Calculated properties

We ran PBEsol on Pd4As (space group P-42_1c, no. 114) and found that its volume is 15.1 Å³/atom.
When La2Cu5PdAl (space group Cm, no. 8) is calculated with r2SCAN, the volume is 17.7 Å³/atom.
When Ru2PtNiAl4 (space group P4/mmm, no. 123) is calculated with PET-OMat-S (machine-learned potential), the volume is 13.4 Å³/atom.
We ran PBEsol on Ba2Ca2MnCoN4 (space group Cm) and found that its volume is 18.7 Å³/atom.
We ran PET-MAD-S 1.6 (machine-learned potential) on Pt2AuCu (space group P6_3/mmc, no. 194) and found that its volume is 15.0 Å³/atom.
When Ta4In (space group C2/m, no. 12) is calculated with PBEsol, the volume is 18.3 Å³/atom.
When Al5P3As2 (space group Cm, no. 8) is calculated with HSE06, the volume is 21.4 Å³/atom.
When Zr3TaN2 (space group Cmcm, no. 63) is calculated with r2SCAN+D3(BJ)-ATM, the volume is 15.2 Å³/atom.
We ran HSE06 on CuAgGa2Se4 (space group I-4, no. 82) and found that its volume is 23.6 Å³/atom.
When Ta4GaTe2Se2S4 (space group Imm2, no. 44) is calculated with MS1, the volume is 22.9 Å³/atom.
We ran PET-OMat-S (machine-learned potential) on AuGaTe3 (space group P-1) and found that its volume is 32.8 Å³/atom.
When AgAu5In2 (space group C2, no. 5) is calculated with MACE-MPA-0 (machine-learned potential), the volume is 19.0 Å³/atom.
We ran PBEsol on KLaYMnO5 (space group Imm2, no. 44) and found that its volume is 14.1 Å³/atom.
We ran PBEsol on Zr3O (space group P6_322, no. 182) and found that its volume is 17.4 Å³/atom. In experiments on Zr3O (R-3c), the volume is 17.83 Å³/atom (diffraction).
When CaZnAs (space group C2/m, no. 12) is calculated with PBEsol, the volume is 22.0 Å³/atom.
When MnSiGe (space group Fmm2, no. 42) is calculated with PET-OMat-S (machine-learned potential), the volume is 12.9 Å³/atom.
We ran MACE-MPA-0 (machine-learned potential) on Ti2Au3 (space group I4/mmm, no. 139) and found that its volume is 17.3 Å³/atom.
We ran r2SCAN on V5Tl (space group Cmmm, no. 65) and found that its volume is 14.7 Å³/atom.
When Ta3Te2 (space group I4/mmm, no. 139) is calculated with rev-vdW-DF2, the volume is 22.4 Å³/atom.
We ran PBEsol on AgTlS2 (space group I-42d) and found that its volume is 24.9 Å³/atom.
When In3Ga2As3Sb2 (space group F222, no. 22) is calculated with PET-OMat-S (machine-learned potential), the volume is 29.9 Å³/atom.
When Pb2MgN6Ge6O6 (space group R-3, no. 148) is calculated with r2SCAN, the volume is 15.4 Å³/atom.
We ran HISS on ZrTi3Pt4Pd8 (space group I4/mmm, no. 139) and found that its volume is 15.0 Å³/atom.
We ran MACE-MPA-0 (machine-learned potential) on Ba2InO3F (space group P4/nmm, no. 129) and found that its volume is 18.2 Å³/atom.